Simulation summary

Q: What does G₀W₀@r²SCAN give for Li4GeO4 (Cmcm) (start: r²SCAN)?
A: The minimum over k of Ec(k) − Ev(k) in r2SCAN-based G0W0 is 7.69 eV and the energy of the minimum direct gap above Eg in r²SCAN-based G₀W₀ is 0.00 eV.

When MnO (Fm-3m) is measured, the volume is 10.97 Å³/atom (diffraction).
Task: estimate the r²SCAN+U result for MnO (Pmmn).
Answer: average volume per atom 13.8 Å³ per atom

Q: What does DFT (PBE) give for Cs2ZnTiTe4 (I-42m)?
A: The magnetization M is 0.00 μB per atom.

Q: What does PBE force theorem give for CrSbS3 (Pnma) (transition: Curie)?
A: The force-theorem Weiss temperature is 111 K, the width of the magnon spectrum from force-theorem calculations is 34 meV and the coefficient D of the long-wavelength magnon dispersion ħω ≈ Dq² from the force theorem is 28 meV Å².

Q: What does hybrid DFT (HSE06) give for K2NaGaAs2 (Ibam)?
A: The calculated band-gap energy is 1.70 eV.

Q: What does r²SCAN+rVV10 give for Tl2HgSb2Te5 (Cm)?
A: The ρ is 7.34 g cm⁻³, the energy relative to competing phases is 18 meV atom⁻¹ and the cohesive energy is 2.56 eV per atom.

Task: estimate the r²SCANh result for Li4Cu2Se3 (I-4m2).
Answer: average volume per atom 16.8 Å³ per atom

Q: What does r²SCAN+D3 give for La2CuI2 (R-3m)?
A: The average volume per atom is 35.7 Å³ per atom.

Q: What does DFT (r2SCAN) give for Na3MgH5 (P4/mbm)?
A: The average volume per atom is 12.7 Å³ per atom.

Q: What does hybrid DFT (HSE06) give for ScHCl2 (Immm)?
A: The calculated band-gap energy is 3.64 eV.

As measured, BaCeO3 (Pnma) has a band gap of 4.1 eV (optical absorption).
Q: What does DD-r²SCANH with spin-orbit coupling give for BaCeO3 (Pm-3m)?
A: The calculated band-gap energy is 4.58 eV.

Task: estimate the r²SCAN+D4 result for SbOBr (P4/nmm).
Answer: average volume per atom 20.1 Å³ per atom

Task: estimate the r²SCAN+DMFT on the frontier bands at 600 K, paramagnetic result for YCrO4 (I41/a) (bands: r2scan, kelvin: 600).
Answer: calculated electronic gap of the paramagnetic phase from dynamical mean-field theory applied to the frontier bands 2.3 eV, paramagnetic-state persistent on-site moment (one Cartesian component) from dynamical mean-field theory on the frontier bands 1 Bohr magnetons and z component of the instantaneous local moment in frontier-band DMFT 1 Bohr magnetons

In the lab, Ba2ScSbO6 (tetragonal) shows a density of 6.54 g/cm³.
Q: What does DFT (r2SCAN) give for double perovskite Ba2ScSbO6?
A: The ρ is 6.42 g cm⁻³, the energy relative to competing phases is -139 meV atom⁻¹ and the cohesive energy is 5.72 eV per atom.

Task: estimate the r²SCAN+U result for KSrCo2O4 (I-4).
Answer: ρ 4.50 g cm⁻³ and energy relative to competing phases 57 meV atom⁻¹

Task: estimate the DFT (r2SCAN) result for CoIr3Be3 (R-3).
Answer: maximum magnetic moment on an individual atom 2.29 Bohr magnetons, magnetic polarization J 0.36 T, absolute value of the spin polarization at EF 20 % and energy advantage of parallel spin alignment over the best alternative arrangement 4 meV per magnetic atom